crystal; symmetry; system; functional; remark; result; experiment
Al5P3As2; Imm2; -; GGA-PBEsol; -; "lowest zone-center optical phonon frequency (negative if imaginary) 78.61 cm^-1; orientationally averaged electronic relative permittivity ε_r,∞ 8.813; directionally averaged lattice thermal conductivity κ_L at 300 K 35.64 W/m·K; orientation-averaged phonon thermal conductivity at 300 K for isotopically pure material 35.64 W/m·K; polarization-averaged long-wavelength refractive index 2.969"; -
MgCdHgTe3; P3m1; -; PBEsol+D3; -; hole eff. mass (directional harmonic avg.) 0.133 m_e; -
Al4PAs2Sb; I-4; -; r2SCANh; -; computed electronic band gap 1.86 eV; -
In4S2Te3Se; P1; -2% biaxial strain in the (010) plane; GGA-PBEsol; -; lowest zone-center optical phonon frequency (negative if imaginary) 30.19 cm^-1; -
Mg3CaO4; Pmmm; -; GGA-PBEsol; -; bulk modulus B 144 GPa; -
LaPd2Ga; R-3m; on the lattice of LaPd2Sn; optB86b-vdW; -; "density of states within about 0.2 eV of the Fermi energy 0.545 states/eV per atom; mean carrier speed at the Fermi energy 5.522 10⁵ m/s"; -
Mg2SeI2; P-3m1; -; PET-OMAD-S+D3(BJ) (machine-learned potential); -; bulk modulus B 36 GPa; -
ZrNbRuC; P-6m2; -; HISS; -; V/N 14.3 A^3/atom; -
BaCuZn2; R-3m; -; HISS+SOC; -; "density of states within about 0.2 eV of the Fermi energy 0.476 states/eV per atom; mean carrier speed at the Fermi energy 6.711 10⁵ m/s"; -
CsCl-type VRu; -; -1.5% biaxial strain in the (110) plane; TM; -; V/N 13.2 A^3/atom; unstrained VRu (Pm-3m): volume 13.37 Å³/atom (diffraction)
RbMgInCl6; P312; -; r2SCAN meta-GGA; -; V/N 30.3 A^3/atom; -
ZnHg3Se4; Amm2; -; r2SCAN+D3(BJ); doubtful: it includes the strain energy of another functional's geometry; enthalpy of mixing ΔH_mix from the P42/mnm end members HgSe and ZnSe 20.27 meV/atom; -
L12 NbIr3; -; +2.25% biaxial strain in the (001) plane, other dimensions held; HSE06 hybrid DFT; -; computed electronic band gap 0.00 eV; -
BaMgTiSe4; P4/nbm; -; RS-DDH; -; computed lowest direct bandgap 3.581 eV; -
Zr3PtSe8; P-3m1; at 1.5 GPa; HSE06+D3(BJ); -; computed electronic band gap 0.00 eV; -
Rh3PtAl4; P4/mmm; -; HSE06 hybrid DFT; -; computed electronic band gap 0.00 eV; -
ZrSiO4; I41/amd; -; r2SCAN meta-GGA; without LO-TO splitting; ω_max(Γ) 1012 cm^-1; highest zone-centre phonon 1008 cm⁻¹ (zircon, tetragonal, Raman spectroscopy)
BeCu2SnS4; I-42m; -; GGA-PBEsol; -; "density 4.429 g/cc; average nearest-neighbor distance ⟨d_NN⟩ 2.197 Å; lattice constant a 5.204 Å; cell length c 10.60 Å; mean bond length between the Sn site and its 4 nearest neighbours 2.446 Å"; -
In5GaSb6; P31m; -; r2SCANh; -; computed lowest direct bandgap 0.370 eV; -
NbSiSb; P4/nmm; -; HSE06 hybrid DFT; -; formation energy from the elements -0.55 eV/atom; -
CdGa; P-6m2; on the lattice of MgGa; r2SCAN meta-GGA; -; "average nearest-neighbor distance ⟨d_NN⟩ 2.882 Å; mean bond length between the Cd site and its 12 nearest neighbours 3.023 Å"; -
SrCoCu2O4; P4/mmm; -; GGA-PBEsol; without LO-TO splitting; ω_max(Γ) 591 cm^-1; -
CdTlAs3O6; R3; -; HSE06 hybrid DFT; -; computed electronic band gap 3.57 eV; -
Pt2CuGe; Cmmm; -; GGA-PBEsol; -; lowest zone-center optical phonon frequency (negative if imaginary) -69.73 cm^-1; -